Formula, Symmetry, Case, Theory, Result, experiment
Ni2InSb, Pmn21, +1.8% shear strain between [001] and [010], SevenNet-0 (machine-learned potential), energy relative to the unstrained structure 0.364 meV atom⁻¹; σ_shear 0.393 GPa, -
wurtzite InSb, -, -, SCAN, cell volume per atom 34.6 A^3/atom, InSb (F-43m): volume = 34.12 Å³/atom (diffraction)
InGaSeTe, Fmmm, +1.2% uniaxial strain along [100], GGA-PBE, energy relative to the unstrained structure 0.744 meV atom⁻¹, -
hexagonal La2O2S, -, -, GW (G0W0@PBE), calculated min. direct gap 4.981 eV, -
argutite (GeO2), -, started as rutile, GGA-PBE, density ρ 5.937 g/cm^3; average nearest-neighbour interatomic distance 1.901 angstrom; a 4.486 angstrom; c lattice constant 2.908 angstrom; shortest interatomic distance involving Ge 1.901 angstrom, "density = 6.24 g/cm³ (tetragonal), a = 4.396 Å (298 K, X-ray powder diffraction)"
Eu3Zn4Si4, Immm, -, PBE+U, a 4.253 angstrom; cell length b 4.369 angstrom; c lattice constant 24.95 angstrom, -
RuCo2NiSi8, C2/m, -, r²SCAN, cell volume per atom 13.2 A^3/atom, -
Li2TiGeO5, P4/nmm, -, PET-OMat-S (machine-learned potential), cell volume per atom 11.2 A^3/atom, -